Simulation summary

monoclinic InO4Ta by PBE0 -> average volume per atom 12.1 A^3/atom [lab value: volume = 11.98 Å³/atom (diffraction)]
CSTi2 [P63/mmc, no. 194] by r2SCANh -> average volume per atom 12.3 A^3/atom [lab value: volume = 12.49 Å³/atom (diffraction)]
B20 MnSi by r2SCAN+rVV10 -> average volume per atom 11.8 A^3/atom [lab value: volume = 11.82 Å³/atom (diffraction)]
AlB2-type B2Mn by rev-vdW-DF2 -> average volume per atom 7.6 A^3/atom [lab value: volume = 7.93 Å³/atom (diffraction)]
Lu5Si3 [P63/mcm, no. 193] by DFT-PBEsol -> average volume per atom 21.7 A^3/atom [lab value: volume = 22.35 Å³/atom (diffraction)]
Ba2In2Se5 [Pbca] by r2SCAN+D3 -> average volume per atom 30.8 A^3/atom [lab value: volume = 30.57 Å³/atom (diffraction)]
Rh2SnV [I4/mmm, no. 139] by DFT-HSE06 -> average volume per atom 15.2 A^3/atom [lab value: volume = 15.04 Å³/atom (diffraction)]
B6Y [Pm-3m, no. 221] by rev-vdW-DF2 -> average volume per atom 9.8 A^3/atom